Calculated properties

Calculations on the point defect Li_{Zn} (next to 4 Se) in HgZnSeTe in P-4m2 (sublattice concentration 1/8) with HSE06 hybrid DFT yield a computed widest gap near the Fermi level of 0.863 eV and a computed gap between filled and empty levels of 0.000 eV.
Calculations on the point defect La_{Ra} in RaSrHfSnO6 in F-43m (sublattice concentration 1/4) with HSE06 hybrid DFT yield a computed widest gap near the Fermi level of 5.326 eV and a computed gap between filled and empty levels of 0.000 eV.
Calculations on Fr2TaSCl5 in I4mm with DD-r2SCANH yield a computed widest gap near the Fermi level of 4.869 eV and a computed gap between filled and empty levels of 4.869 eV.
With GGA-PBEsol, we obtain for Cd3SSe2 in P3m1 a computed widest gap near the Fermi level of 0.587 eV and a computed gap between filled and empty levels of 0.587 eV.
Calculations on the point defect Pt_{Nb} in diniobium pentoxide in C2/m (sublattice concentration 1/8) with GGA-PBEsol (remark: doubtful) yield a computed widest gap near the Fermi level of 0.904 eV. As measured, undoped Nb2O5 (phase not stated) has a band gap of 3.41 eV.
With HSE06 hybrid DFT, we obtain for the point defect Cd_{Zn} in ordered Hg0.6Zn0.4Te in F222 (sublattice concentration 1/6) a computed widest gap near the Fermi level of 0.623 eV and a computed gap between filled and empty levels of 0.623 eV.
Calculations on the neutral point defect Li_{i} in RaCo2F6 in P-31m (simulation box of 27 atoms) with GGA-PBEsol yield a computed widest gap near the Fermi level of 0.978 eV and a computed gap between filled and empty levels of 0.000 eV.
Calculations on the point defect Be_{Zn} (site 2 of 3) in 6H-zinc monosulfide in P63mc (sublattice concentration 1/18) with HSE06 hybrid DFT yield a computed widest gap near the Fermi level of 3.534 eV and a computed gap between filled and empty levels of 3.534 eV. Experimentally, undoped ZnS (6H, P63mc) has a band gap of 3.84 eV.
With r2SCAN meta-GGA, we obtain for ordered AlAs0.5Sb0.5 in Pmc21 a computed widest gap near the Fermi level of 1.287 eV and a computed gap between filled and empty levels of 1.287 eV.
With HSE06 hybrid DFT, we obtain for the neutral point defect Se_{Te} in Cd3HgSe3Te in P3m1 (simulation box of 32 atoms) a computed widest gap near the Fermi level of 0.582 eV and a computed gap between filled and empty levels of 0.582 eV.
Calculations on the neutral point defect As_{P} (site 1 of 2) in ordered AlP0.75As0.25 in Pmm2 (simulation box of 32 atoms) with HSE06 hybrid DFT yield a computed widest gap near the Fermi level of 2.019 eV and a computed gap between filled and empty levels of 2.019 eV.
With HSE06 hybrid DFT, we obtain for the neutral point defect V_{Co} (7-fold site) in Nb4Co5Sb5 in I-4 (simulation box of 28 atoms) a computed widest gap near the Fermi level of 0.863 eV and a computed gap between filled and empty levels of 0.000 eV.
With HSE06 hybrid DFT, we obtain for the point defect Tl_{Sn} in a sheet of SnPS3 (16.7% Tl doping) (remark: doubtful: the k-mesh, or the interpolation on it, may be too coarse) a computed widest gap near the Fermi level of 1.789 eV, a net spin moment of the cell of 1 μB and a largest spin moment on one atom of 0.088 μB.
Calculations on K3ScCl6 in R-3 with DD-RSH-CAM yield a computed widest gap near the Fermi level of 8.773 eV and a computed gap between filled and empty levels of 8.773 eV.
Calculations on Te substituting for Se (site 6 of 6) in Ga3AlSe3S in P3m1 (1 in 18) with HSE06+D3(BJ) yield a computed widest gap near the Fermi level of 1.778 eV and a computed gap between filled and empty levels of 1.778 eV.
With HSE06 hybrid DFT, we obtain for the point defect Ru_{Ag} in silver thioaluminate in P3m1 (sublattice concentration 1/9) (remark: doubtful) a computed widest gap near the Fermi level of 1.872 eV. As measured, undoped AgAlS2 (I-42d) has a band gap of 3.13 eV (single crystal, room-temperature gap).